First-principles data

| formula | space group | method | result |
|---|---|---|---|
| praseodymium scandate (PrScO3) | Pnma | the Hubbard-I limit (on PBEsol, with multiplets scaled to measurement) | valence of the f ion in the Hubbard-I limit 3; Hubbard-I charge-transfer energy ΔCT (filled bands → f shell) 5.6 eV |
| CaInBr3 | Cmcm | HSE06 | theoretical Eg^dir 4.03 eV |